DFT results

Within r²SCAN, chalcopyrite FeCuS2 is found to have a largest atom-resolved magnetic moment of 3.36 μB and a magnetization of 0.00 T. In the lab, it shows an ordered moment of 3.8 μB (chalcopyrite, for Fe).

hexagonal PuH3 [P63/mmc] was studied in r²SCAN, where its largest atom-resolved magnetic moment equals 4.13 μB, its magnetization equals 0.00 T and its magnetic energy difference ΔE = E_other − EFM (lowest-energy other order) equals -46 meV per magnetic atom.

trigonal MnZn4S5 [P3m1] was studied in r²SCAN, where its largest atom-resolved magnetic moment equals 4.10 μB, its magnetization equals 0.00 T and its magnetic energy difference ΔE = E_other − EFM (lowest-energy other order) equals -137 meV per magnetic atom.

Within r²SCAN, tetragonal RhLi4O4 [P4_2/mcm] (remark: the magnetic order is undecided) is found to have a largest atom-resolved magnetic moment of 1.42 μB, a magnetization of 0.00 T and a magnetic energy difference ΔE = E_other − EFM (lowest-energy other order) of 0.0 meV per magnetic atom.

Within r²SCAN, orthorhombic MoLiF4 [Cmmm] is found to have a largest atom-resolved magnetic moment of 1.19 μB, a magnetization of 0.00 T and a magnetic energy difference ΔE = E_other − EFM (lowest-energy other order) of -155 meV per magnetic atom.

Within r2SCAN+U, MnTaO2F4 [P1] is found to have a largest atom-resolved magnetic moment of 3.26 μB, a magnetization of 0.00 T and a magnetic energy difference ΔE = E_other − EFM (lowest-energy other order) of -1.6 meV per magnetic atom.

monoclinic RuThFeO6 [P2_1/m] was studied in r2SCAN+U, where its largest atom-resolved magnetic moment equals 3.70 μB, its magnetization equals 0.00 T and its magnetic energy difference ΔE = E_other − EFM (lowest-energy other order) equals -8.8 meV per magnetic atom.

Within PBE, NiAs-type VTe is found to have a largest atom-resolved magnetic moment of 2.15 μB, a magnetization of 0.00 T, an absolute value of the spin polarization at EF of 0.0 % and a magnetic energy difference ΔE = E_other − EFM (lowest-energy other order) of -192 meV per magnetic atom.

triclinic MoFeMn2O6 [P1] was studied in r2SCAN+U, where its largest atom-resolved magnetic moment equals 4.07 μB, its magnetization equals 0.63 T and its magnetic energy difference ΔE = E_other − EFM (lowest-energy other order) equals -95.9 meV per magnetic atom. In the lab, MoFeMn2O6 (R3) shows an ordered moment of 3.8 μB (for Mn, 10 K, powder neutron diffraction).

Within r²SCAN, hexagonal Fe3Mn3LiP4 [P-6m2] is found to have a largest atom-resolved magnetic moment of 2.81 μB, a magnetization of 0.89 T, an absolute value of the spin polarization at EF of 73 % and a magnetic energy difference ΔE = E_other − EFM (lowest-energy other order) of 9 meV per magnetic atom.

Within PBE+U, triclinic Fe3CuLa4O12 [P-1] is found to have a largest atom-resolved magnetic moment of 3.82 μB, a magnetization of 0.14 T and a magnetic energy difference ΔE = E_other − EFM (lowest-energy other order) of -110 meV per magnetic atom.

Within r2SCANh, monoclinic VMnCl5 [C2/m] is found to have a largest atom-resolved magnetic moment of 4.44 μB, a magnetization of 0.47 T and a magnetic energy difference ΔE = E_other − EFM (lowest-energy other order) of 1 meV per magnetic atom.